Calculations on ordered K<sub>0.5</sub>Li<sub>0.5</sub>Ta<sub>0.5</sub>Nb<sub>0.5</sub>O<sub>3</sub> (#146) with MACE-MPA-0 (machine-learned potential) yield an average volume per atom of 13 Å³ per atom.

Calculations on NiPd (#164) (-2.25% [1-100] uniaxial strain) with PET-OMat-S (machine-learned potential) yield an average volume per atom of 13 Å³ per atom.

Calculations on Ag2InCrF7 (Imma) with PBE+U yield an average volume per atom of 16 Å³ per atom.

With DFT-LDA, we obtain for ordered Sn<sub>0.5</sub>Ge<sub>0.5</sub>Te (#8) an average volume per atom of 28 Å³ per atom.

With SCC-DFTB (tight binding), we obtain for hcp silver (#194) ((0001)-plane biaxial strain: -2%) an average volume per atom of 19 Å³ per atom. When unstrained Ag (P63/mmc) is measured, the volume is 17.81 Å³/atom (diffraction).

Calculations on L12 Ni<sub>3</sub>Fe (#221) (pressurized to 7.5 GPa) with r2SCAN meta-GGA yield an average volume per atom of 10 Å³ per atom. Experimentally, Ni3Fe (Pm-3m) at ambient pressure has a volume of 11.14 Å³/atom (diffraction).

With rev-vdW-DF2, we obtain for GaB<sub>7</sub>N<sub>8</sub> (#44) an average volume per atom of 10 Å³ per atom.

Calculations on ordered Cd<sub>0.4</sub>Zn<sub>0.6</sub>S<sub>0.8</sub>Se<sub>0.2</sub> (#160) ((0001)-plane biaxial strain: -2.4%) with GGA-PBE yield an average volume per atom of 22 Å³ per atom.

With SevenNet-0 (machine-learned potential), we obtain for AuAg<sub>2</sub>In<sub>3</sub> (#38) an average volume per atom of 22 Å³ per atom.

Calculations on SbSCl (antimony sulfochloride) (#62) with DFT-LDA yield an average volume per atom of 23 Å³ per atom.

With MACE-MPA-0 (machine-learned potential), we obtain for hexagonal Mg<sub>2</sub>Ni (#180) ((11-20)-plane biaxial strain: +1%) an average volume per atom of 18 Å³ per atom. Experiment gives unstrained Mg2Ni (P6222) a volume of 17.25 Å³/atom (diffraction).

With DFT-LDA, we obtain for rocksalt tin telluride ((001)-plane biaxial strain: +1%) an average volume per atom of 31 Å³ per atom. As measured, unstrained SnTe (Fm-3m) has a volume of 31.55 Å³/atom (diffraction).